Calculated properties

According to r²SCAN, ScGaSrS4 (P4/nbm, tetragonal) has a total (electronic + ionic) dielectric constant of 10.4.
At the PBEsol+SOC level, NbLaMg2O6 (R3, rhombohedral) shows a calculated minimum vertical band gap of 3.669 eV.
At the GGA-PBEsol level, Co2MoW2Ta (Fmm2, orthorhombic) shows a lowest optical phonon frequency at Γ (imaginary shown as negative) of 68.37 cm^-1, an electron-phonon interaction constant lambda of 0.592 and an electron mean free path λ (300 K) of 2.189 nm.
At the r2SCAN+D3(BJ) level, ScSbSe3 (P2_1/m, monoclinic) (ε_[100] = +2%, uniaxial) shows a volume per atom of 26.4 Å³/atom.
According to r²SCAN, Al2Co (Fm-3m, cubic) has a calculated density of 4.239 g/cm^3, an average nearest-neighbor distance of 2.431 Å, a unit-cell edge length a of 5.614 Å and an average nearest-neighbor distance at the 4-coordinate Al site of 2.431 Å.
According to r2SCAN+rVV10, MnNiRhTa (I-4m2, tetragonal) (remark: not the ground state) has a volume per atom of 13.7 Å³/atom.
At the HSE06+BSE level, A-type La2O3 (biaxial ε∥ = +2.4%, (10-10) plane) (remark: doubtful) shows a binding energy of the first direct exciton of 0.505 eV, an E_opt (first bright exciton) of 4.865 eV and an index of refraction at 589 nm (excitons included) of 2.200. Experiment gives unstrained La2O3 (P-3m1) a refractive index of 1.89 (at 2000 nm).
At the GGA-PBEsol level, CuAgLa2 (P4/mmm, tetragonal) shows a DOS near EF (about ±0.2 eV) of 0.968 states/eV per atom, an average vF of 3.797 10⁵ m/s, an arithmetic mean of the Voigt and Reuss shear moduli of 17.68 GPa, a modulus of elasticity (Hill average) of 48.15 GPa, a C11 of 82.12 GPa and a C12 of 51.52 GPa.
At the revTPSS level, FeV2NbTi2 (C2/m, monoclinic) (remark: doubtful: it includes the strain energy of another functional's geometry) shows a ΔH_mix relative to Ti2V3Fe (R-3m) and Ti2Nb3Fe (R-3m) of 28.65 meV atom⁻¹.
According to r2SCAN+D4, Cd3Mg2Se5 (R-3m, rhombohedral) (+3.6% shear deformation between [1-100] and [11-20]) has a calculated band gap of 0.68 eV.
According to r²SCAN, Mg4SeTe3 (P-4m2, tetragonal) (remark: without LO-TO splitting) has a maximum zone-center phonon frequency (no LO-TO splitting) of 296 cm^-1.
According to mBJ, MgCaK2P2 (P-4m2, tetragonal) has a calculated minimum vertical band gap of 2.886 eV.
According to MACE-MPA-0 (machine-learned potential), BaLi2Te2 (I4/mmm, tetragonal) (remark: without LO-TO splitting) has a maximum zone-center phonon frequency (no LO-TO splitting) of 331 cm^-1.
According to GGA-PBEsol, KAsF6 (R-3) (+3% uniaxial strain along [0001]) (remark: without LO-TO splitting) has a maximum zone-center phonon frequency (no LO-TO splitting) of 654 cm^-1. In the lab, unstrained KAsF6 (R-3) shows a highest zone-centre phonon of 703 cm⁻¹ (powder, infrared absorption).
At the HISS+SOC level, Zn3Cd2Se3Te2 (R3m, rhombohedral) (biaxial ε∥ = +1%, (11-20) plane) shows a calculated minimum vertical band gap of 0.874 eV, a total energy per atom referenced to zero strain of 1.682 meV atom⁻¹ and a ⟨σ∥⟩ (tension positive) of 0.986 GPa.
According to GGA-PBEsol, Zr2NbC (P-6m2) (remark: without LO-TO splitting) has a maximum zone-center phonon frequency (no LO-TO splitting) of 597 cm^-1.